Formula  Symmetry  Theory  Volume per atom [A^3/atom]  experiment
LuCr2Ge2  I4/mmm, #139  r²SCAN  17.4  -
Au3Mo4F32  P-1, #2  r2SCAN+U  18.9  -
Ba3GaSn5H  P3m1, #156  r²SCAN  31.3  -
Rb3P  P63/mmc, #194  LAK  39.8  -
Li5CoNi2Si4  P-3m1  r²SCAN  11.4  -
Ba2FeMoO6  P4/mmm, #123  r2SCAN+U  13.2  Ba2FeMoO6 (Fm-3m): volume = 13.13 Å³/atom (diffraction)
Li3Ag3F13  P-1, #2  r²SCAN  12.7  -
LiCdRe3N6  R3, #146  r²SCAN  11.0  -
Fe3Ir  P4/mmm, #123  r²SCAN  12.7  -
SbI3  P63/mmc, #194  HSE06+D3  44.1  SbI3 (R-3): volume = 42.20 Å³/atom (diffraction)
Tl2MoO4  R3, #146  r2SCANh  25.6  Tl2MoO4 (P-3m1): volume = 19.68 Å³/atom (350 K, diffraction)
CsMnCl4  P4/mmm  r2SCAN+U  30.3  -
Rb3LaF6  P-3m1, #164  r²SCAN  20.6  -
Na2Co2O5  Ccc2, #37  r2SCAN+U  16.0  -
NaMnF3  Cmcm, #63  HSE06  12.5  NaMnF3 (Pnma): volume = 12.76 Å³/atom (diffraction)
CsCuTe  Cmcm, #63  HSEsol  39.5  -